Computed values

crystal	space group	case	expt.	functional	calculated electronic band gap [eV]
GaAuCa	C2/m	(110) surface plane, 7.8 Å film	-	HSE06	0.0
CrNbC2	P4/mmm	-	-	PBEsol+DMFT	0.0
IrRuCaSi2	I-4m2	(100) surface plane, 4.1 Å film	-	HSE06	0.0
MoTi2C3	Pnma	(001) surface plane, 4.6 Å film	-	HSEsol	0.0
Sn6Au2Pd	C2/m	(100) surface plane, 10.1 Å film	-	r2SCAN	0.0
ordered Cd0.2Hg0.4Zn0.4Se	I-4m2	(100) surface plane, 4.2 Å film	-	HISS	2.6
AlGa2Ni4Y	R-3m	(10-10) surface plane, 4.6 Å film	-	HSE06	0.0
Sn4GeSe5	I4	(100) surface, 13.9 Å film	-	HISS	0.7
WTa2S5Se	Cm	-	-	rVV10	0.0
NiPd5	P4/mmm	-	-	HSE06	0.0
PdIrHfSc	F-43m	-	-	PBEsol	0.0
Nb2VAu	P4/mmm	-	-	HISS	0.0
RhSb3S8	R-3m	nanosheet, 1 layer	-	HSE06+D3(BJ)	0.0
SnZrHf2S8	Pm	nanosheet, 2 layers	-	HSE06+D3(BJ)	1.7
PtBr3	C2/c	-	-	HSE06	1.6
ordered Mg0.4Zn0.6S	I-4m2	(100) surface plane, 3.9 Å film	-	HSE06	4.1
NiZrGe	Pnma	(100) surface plane, 9.8 Å film	-	HSE06	0.0
Al2ZnAu8	P-1	(001) surface plane, 6.6 Å film	-	SOGGA	0.0
InAgCa2	-	slab cut parallel to the (100) plane, about 10 Å thick ({110} on the underlying cubic axes), with La for the outermost Ca	-	HSE06	0.0
BaSrBiCl	Cm	-	-	HSE06	1.4
AlCuSe2	R3m	(11-20) surface plane, 5.9 Å film	bulk AlCuSe2 (I-42d): band gap 2.67 eV (295 K)	HSE06	0.9
NiPt3Fe2	P4/mmm	(110) surface plane, 3.8 Å film	-	HSE06	0.0
Al3Ni2CoZr3	P-62m	(10-10) surface plane, 17.6 Å film	-	HSE12	0.0
Ag3TaSSe3	R3m	-	-	AM05	1.5
Pt8Mo	I4/mmm	(100) surface plane, 8.3 Å film	-	LDA	0.0
Co4Al5Si	C2/m	(010) surface, 5.9 Å film	-	HSE06	0.0
PdRuZr2	P4/mmm	(110) surface plane, 9.1 Å film	-	v2-sregTM	0.0
Zn2SiO4-II	-	-	Zn2SiO4 (willemite, R-3): band gap 5.4 eV	HSE06	4.7
InSbSe3	P3m1	nanosheet, 3 layers	bulk InSbSe3 (α, orthorhombic): band gap 1.1 eV	r2SCAN+D3(BJ)	0.2
VW8Mo4	R-3m	(10-11) surface, 11.4 Å film	-	r2SCAN+SOC	0.0
Nb3Si2	P4/mbm	(101) surface plane, 6.2 Å film	-	r2SCAN	0.0
K2VBr6	C2/m	(001) surface, 5.9 Å film	-	HSE06	1.9